Computed values

| Crystal | Space group | experiment | Functional | V/N [Å³ per atom] |
|---|---|---|---|---|
| polonium dioxide | Fm3̄m, cubic | volume = 15.33 Å³/atom (diffraction) | r²SCAN | 13.5 |
| CaPbP₂Se₆ | Pc, monoclinic | - | r2SCAN+rVV10 | 25.4 |